Al1 Bi2 Se4 [R-3m, No. 166] | rVV10 | volume: 26.4 Å³/atom
α-tin(II) selenide [Pnma, No. 62] | rev-vdW-DF2 | volume: 27.4 Å³/atom [measured: SnSe (Fm-3m): volume = 27.27 Å³/atom (diffraction)]
orthorhombic tritantalum pentanitride, +3% [100] uniaxial strain | PET-OMAD-S (machine-learned potential) | volume: 12.8 Å³/atom [measured: unstrained Ta3N5 (Cmcm): volume = 12.82 Å³/atom (diffraction)]
TiPd austenite, at p = 7.5 GPa | DFT-PBEsol | volume: 14.8 Å³/atom [measured: TiPd (Pm-3m) at ambient pressure: volume = 16.08 Å³/atom (diffraction)]
Ta2O5 [C2/m], +1.6% uniaxial strain along [001] | DFT-HSE06 | volume: 18.2 Å³/atom [measured: unstrained Ta2O5 (Pmmm): volume = 12.73 Å³/atom (diffraction)]
F6 Pa1 Rb1 [Cmme, No. 67] | r2SCAN+D3(BJ) | volume: 19.1 Å³/atom [measured: volume = 17.73 Å³/atom (diffraction)]
silver indium ditelluride [P3m1, No. 156], (0001) plane strained biaxially by +0.8% | DFT-PBEsol | volume: 33.5 Å³/atom [measured: unstrained AgInTe2 (I-42d): volume = 33.02 Å³/atom (diffraction)]
cubic perovskite cesium trichlorostannate | DFT-r2SCAN | volume: 34.4 Å³/atom [measured: volume = 33.35 Å³/atom (diffraction)]
ordered InP0.6Sb0.4 [Imm2, No. 44], (001) plane strained biaxially by +4.5% | GAM | volume: 32.1 Å³/atom
Al2 Lu1 O6 Y1 [P-3m1, No. 164] | DFT-r2SCAN | volume: 11.5 Å³/atom
Cl6 Mn1 Na2 Zn1 [R3, No. 146] | DFT-PBEsol | volume: 21.6 Å³/atom
Ca4 Mg1 S1 Te4 [Immm, No. 71] | DFT-r2SCAN | volume: 29.6 Å³/atom
KNaBeGeCl6 [R3] | DFT-r2SCAN | volume: 28.0 Å³/atom
Ir2 Mg3 Sc3 [P-62m, No. 189] | MS-B86bl | volume: 20.1 Å³/atom
Bi5 Hf3 In1 [P6/mmm, No. 191] | PET-OMat-S (machine-learned potential) | volume: 31.4 Å³/atom
AsS2 [C2/m] | HSE06+D3 | volume: 23.4 Å³/atom